Calculated properties

HSE06@PBE run on ZrSiC₂ in R3m, +2.25% [0001] uniaxial strain, lateral dimensions fixed finished: calculated min. direct gap = 1.731 eV
r2SCAN run on ScZn in Fd-3m, keeping the LiZn lattice finished: N(E) within ~0.2 eV of EF = 1.738 states/eV per atom, average vF = 2.100 10⁵ m/s, polarization-averaged intraband plasma energy = 4.737 eV, (ρλ)_avg over directions = 6.077 10⁻¹⁶ Ω m²
PET-OMAD-S (machine-learned potential) run on kotulskite (PdTe) in P63/mmc, at 3 GPa finished: V/N = 20.6 Å³ per atom; vs lab value: PdTe (P63/mmc) at ambient pressure: volume = 21.17 Å³/atom (diffraction)
PBEsol run on B2 ScCd in Pm-3m (remark: without LO-TO splitting) finished: highest Γ-point phonon frequency = 178 cm⁻¹
PBEsol run on AlBAs₂ in P-4m2, keeping the GaBAs₂ lattice finished: average nearest-neighbor distance ⟨dNN⟩ = 2.208 angstrom, average of the 4 shortest interatomic distances from the Al site = 2.394 angstrom
PET-OMAD-S (machine-learned potential) run on Nowotny–Juza LiZnP, uniaxial [111] strain of -1.5% finished: lattice thermal conductivity at 300 K, averaged over x, y and z = 9.559 W/m-K, basal-plane (⊥ c) lattice thermal conductivity at T = 300 K = 9.473 W/m-K, c-axis phonon thermal conductivity κph at T = 300 K = 9.729 W/m-K, isotropic average of the lattice thermal conductivity tensor at 300 K in the absence of isotopic disorder = 9.763 W/m-K
LDA run on Heusler TiNi₂Ga finished: B0 = 205 GPa
HSE06@PBE run on tetragonal BaO₂ in I4/mmm, at 5 GPa finished: calculated E_gap = 3.87 eV